Calculated properties

TPSS predicts that rock-salt zirconium nitride (remark: without LO-TO splitting) has an ω_max(Γ) of 496 cm^-1. rev-vdW-DF2 predicts that monoclinic TaWSe4 [P2/m, no. 10] has a formation enthalpy of -0.54 eV/atom. PBEsol predicts that Au [Fm-3m] (at 2.5 GPa) has a unit-cell parameter a of 4.063 Å, a density of 19.50 g/cc, a mean distance to the closest neighbouring atom of 2.873 Å, a shortest Au nearest-neighbour distance of 2.873 Å, a maximum distance from Au to its first-shell neighbors of 2.873 Å and a relative change in volume ΔV/V0 of -1.352 %. In experiments on Au (ccp, Fm-3m) at ambient pressure, the density is 19.32 g/cm³ (293 K). In experiments on Au (fcc, Fm-3m) at ambient pressure, a = 4.08 Å. PBE predicts that orthorhombic Mg2Zn2TeSe3 [Fmm2, no. 42] has a directional harmonic mean hole mass ⟨1/mh*⟩⁻¹ of 0.359 mₑ. PBEsol gives Mg3ZnO4 [Cmmm] (+1.2% biaxial strain in the (001) plane) an E_strain of 2.810 meV/atom and a mean biaxial stress (tension positive) of 4.224 GPa. LDA predicts that orthorhombic ordered InCl0.5I0.5 [Amm2, no. 38] has a volume of 30.4 Å³/atom. PBE gives rhombohedral AlAg [R-3m, no. 166] a formation enthalpy of -0.05 eV/atom. AM05 gives B2 CdAu an average DOS within approximately ±0.4 eV of the Fermi level of 0.247 states/eV per atom. r2SCAN gives T-La2CuO4 [I4/mmm] a volume of 13.5 Å³/atom. Experimentally, La2CuO4 (Cmce) has a volume of 13.63 Å³/atom (diffraction). LAK predicts that monoclinic iron(III) tantalate [C2/m, no. 12] (remark: doubtful: it includes the strain energy of another functional's geometry) has a structural energy difference relative to the P21/c form of -28.97 meV/atom. r2SCAN predicts that trigonal mercury telluride [P3_221, no. 154] ((0001) biaxial strain, ε = -2%) has a directional harmonic mean hole mass ⟨1/mh*⟩⁻¹ of 0.716 mₑ, an E_strain of 2.067 meV/atom and a mean biaxial stress (tension positive) of -0.540 GPa. Experiment gives unstrained HgTe (F-43m) a hole mass of 0.5 m_e. r2SCAN gives hexagonal ZrCuPb [P6_3/mmc, no. 194] ((0001) biaxial strain, ε = +2.4%) an average DOS within approximately ±0.2 eV of the Fermi level of 0.385 states/eV per atom. rev-vdW-DF2 predicts that ZnGeS2 [P4mm] has an average DOS within approximately ±0.2 eV of the Fermi level of 0.157 states/eV per atom and a mean magnitude of the group velocity on the Fermi surface of 5.002 10⁵ m/s. PBE predicts that orthorhombic Hf2N2O [Cmc2_1, no. 36] (at the lattice parameters of Ti2N2O) has a mean electronic dielectric constant ε∞ of 4.826 and an orientationally averaged refractive index in the long-wavelength limit of 2.197. r2SCAN gives monoclinic CoRu3GeSi3 [Pm, no. 6] (at the lattice parameters of CoPt3GeSi3) an average DOS within approximately ±0.2 eV of the Fermi level of 0.834 states/eV per atom. PBEsol predicts that tetragonal ordered Hf0.75Zr0.25O2 [I-42m, no. 121] (-2% [001] uniaxial strain) (remark: doubtful) has a directional harmonic mean hole mass ⟨1/mh*⟩⁻¹ of 1.924 mₑ. PBE gives tetragonal LuNaSSe [I4_1md, no. 109] (+0.5% [110] uniaxial strain) an electron band mass of 0.38 mₑ. LDA predicts that orthorhombic TaNbAsP [Imm2, no. 44] has a volume of 16.1 Å³/atom. HSE06@PBE gives orthorhombic ordered AlP0.25As0.75 [Pmm2, no. 25] ((001) biaxial strain, ε = +0.75%) a computed energy band gap of 2.00 eV. LDA predicts that Sr2Br3I [P-6m2] (+0.75% biaxial strain in the (10-10) plane) has a mean electronic dielectric constant ε∞ of 2.847 and an orientationally averaged refractive index in the long-wavelength limit of 1.687. PET-MAD-S 1.6 (machine-learned potential) gives LiAg2Sb [Fm-3m] (remark: without LO-TO splitting) an ω_max(Γ) of 215 cm^-1. PBEsol gives orthorhombic Fe5Co2 [Fmmm, no. 69] ((001) biaxial strain, ε = +0.8%) a computed energy band gap of 0.00 eV. PBE predicts that cubic SrTiO3 [Pm-3m] (at 6 GPa) has a mean electronic dielectric constant ε∞ of 6.182. Measurements on SrTiO3 (Pm-3m) at ambient pressure find an electronic permittivity of 6.2 (from n squared). MACE-MPA-0 (machine-learned potential) gives hexagonal YGa3N4 [P-6m2, no. 187] a volume of 13.0 Å³/atom.